Computed values

Measurements on PbCrO4 (P21/c) find an optical gap of 2.3 eV (at room temperature, by optical absorption, on a natural crystal).
Task: estimate the HSE06 result for monoclinic lead chromate.
Answer: calculated band gap 3.11 eV

In experiments on Ba2YInSe5 (Cmc21), the band gap is 2.31 eV (powder, diffuse reflectance).
Q: What does r²SCAN0 give for Ba2YInSe5 (Cmc21) (r2SCAN+rVV10 optimized structure)?
A: The calculated band gap is 2.96 eV.

Experimentally, PdSe2 (Pbca) has a band gap of 0.5 eV (layered pentagonal, optical transmission and reflection).
Task: estimate the LC-ωPBE result for orthorhombic palladium diselenide (r²SCAN-relaxed geometry).
Answer: calculated band gap 5.54 eV

In the lab, CsF (Fm-3m) shows a band gap of 10.0 eV.
Q: What does HSEsol give for rock salt cesium fluoride?
A: The calculated band gap is 7.24 eV.

When Sc2O3 (Ia-3) is measured, the band gap is 6.0 eV (cubic).
Q: What does B3LYP give for cubic Sc2O3 (Ia-3) (on the r2SCAN structure)?
A: The calculated band gap is 5.96 eV.

In the lab, Tl2TeI6 (P21/c) shows an optical gap of 1.47 eV (optical).
Task: estimate the HSE06 with spin-orbit coupling result for Tl2TeI6 (P21/c) (r2SCAN+rVV10 optimized structure).
Answer: calculated band gap 1.82 eV

Experimentally, Zr3N4 (I-43d) has a band gap of 1.6 eV (cubic Th3P4 type, direct; spectroscopy combined with theory, soft X-ray spectroscopy).
Q: What does r²SCAN0 give for c-zirconium(IV) nitride (I-43d) (r²SCAN-relaxed geometry)?
A: The calculated band gap is 2.51 eV.

Task: estimate the r²SCANh result for KIn(TeO3)2 (Pnma) (r²SCAN-relaxed geometry).
Answer: calculated band gap 4.02 eV

Task: estimate the HSEsol result for beryllonite (sodium beryllium phosphate) (P21/c).
Answer: calculated band gap 7.65 eV

Task: estimate the PBE0 result for Er211 (Pnma) (remark: 4f levels left out).
Answer: calculated band gap 4.56 eV

Task: estimate the QSGW result for cubic double perovskite barium magnesium tungstate (r²SCAN-relaxed geometry).
Answer: calculated band gap 5.87 eV

Task: estimate the HSE06 result for orthorhombic BWO (Pca21).
Answer: calculated band gap 3.55 eV